Crystal	Symmetry	System	Functional	Calculated smallest direct gap [eV]	expt.
3R-molybdenum(IV) telluride	-	-	evGW0@r2SCAN	1.540	MoTe2 (P63/mmc): smallest direct gap = 1.06 eV (roughly, as the A exciton's energy, at an unstated temperature, by spectroscopic ellipsometry, on exfoliated multilayer flakes)
Br2ClY	P1	with the lattice vectors of ScBr2Cl	r2SCAN	4.144	-
Ba3Zr2PbO9	P-3m1	-	B1WC	4.540	-
Hg4S3Se3Zn2	P3m1	-2.25% (0001) biaxial strain, out-of-plane dimension fixed	revPBE0	1.125	-